1. orthorhombic hafnium dioxide in Pca2₁, (100)-oriented surface, film thickness 5.2 Å: DFT (LDA) (remark: doubtful: a label or description may not fit the structure that was computed) ionisation energy 7.7 eV
2. cubic zinc(II) oxide in F4̄3m, (110)-oriented surface, film thickness 8.2 Å: PBE0@PBE ionisation energy 7.9 eV; vs experiment: ZnO (P63mc): ionisation energy = 7.82 eV (photothreshold)
3. wurtzite cadmium(II) sulfide in P6₃mc, (101̄0)-oriented surface, film thickness 14.3 Å: SCAN ionisation energy 6.2 eV; vs experiment: CdS (P63mc): ionisation energy = 7.21 eV
4. tetragonal CdHg₂Mg₂S₅ in I4̄m2, (100)-oriented surface, film thickness 8.2 Å: HSEsol (remark: doubtful: the cells may differ in a second way, such as a distortion that only some of them made, so their differences needn't come from the stated change) ionisation energy 6.5 eV
5. YbTe in Fm-3m, (001) surface, 15.6 Å film: HSE03 (remark: 4f levels left out) ionisation energy 5.1 eV
6. SnO2 in P3221, (0001) surface, 12.5 Å film: DFT (r2SCAN) ionisation energy 7.6 eV; vs experiment: SnO2 (P42/mnm): ionisation energy = 7.9 eV
7. monoclinic Bi₂Sb₂SeTe₅ in Cm, two-dimensional structure, 2 layers thick: DFT (LDA) (remark: doubtful) ionisation energy 5.0 eV
8. monoclinic MoSe₄W in C2/m, two-dimensional structure, 1L: PBE+D3(BJ) ionisation energy 5.2 eV
9. rhombohedral GeSeSnTe in R3m, (112̄0)-oriented surface, film thickness 6.4 Å: vdW-DF-C09 ionisation energy 4.8 eV
10. rock-salt yttrium mononitride, (001)-oriented surface, film thickness 4.9 Å: RPBE ionisation energy 2.7 eV
11. cubic cadmium(II) fluoride, (110)-oriented surface, film thickness 7.7 Å: HSE06@PBE ionisation energy 9.2 eV; vs experiment: CdF2 (Fm-3m): ionisation energy = 11.7 eV (photoemission threshold, UPS)
12. trigonal BeS₃Zn₂ in P3m1, (112̄0)-oriented surface, film thickness 7.3 Å: DFT-PBEsol ionisation energy 6.2 eV
13. monoclinic BiBrCdS₂ in C2/m, (100)-oriented surface, film thickness 13.2 Å: DFT (r2SCAN) ionisation energy 5.3 eV
14. Ga6PAs5 in Cm, (010) surface, 6.1 Å film: DFT-PBE ionisation energy 5.1 eV
15. MgCdCl4 in C2/m, sheet, 1 layer: DFT (r2SCAN) ionisation energy 8.3 eV
16. AsGaInN, thin (112̄0)-oriented layer, ~8 Å thick, indexed on the ordered crystal's axes, outermost As replaced by P: PBE+D3 ionisation energy 5.2 eV
17. ZnSiN2 in R3m, (11-20) surface, 9.1 Å film: PBE+D3(BJ) ionisation energy 5.3 eV
18. monoclinic Mg₅S₃Se₂ in Cm, (010)-oriented surface, film thickness 8.2 Å: hybrid DFT (HSE06) ionisation energy 7.0 eV
19. monoclinic S₆Sn₂Zr in C2/m, two-dimensional structure, 2 layers thick: rev-vdW-DF2 ionisation energy 6.8 eV
20. 3R-MoS2 in R3m, sheet, 2 layers: rev-vdW-DF2 (remark: doubtful) ionisation energy 5.6 eV; vs experiment: MoS2 (2H monolayer, P63/mmc): ionisation energy = 6.02 eV (monolayer, UPS)
21. 1T-SnSe2 in P-3m1, sheet, 5 layers: HSE06@PBE ionisation energy 6.2 eV
22. Mg2OsH6 in Fm-3m, (111) surface, 15.3 Å film: HSE06@PBE ionisation energy 6.0 eV
23. Hf₂S₆Ti, neutral antisite Hf on the Ti sublattice in a sheet, 36-atom simulation cell: DFT-PBEsol ionisation energy 6.1 eV
24. rhombohedral MgSe₂Zn in R3m, (112̄0)-oriented surface, film thickness 4.1 Å: PBE+D3 ionisation energy 6.0 eV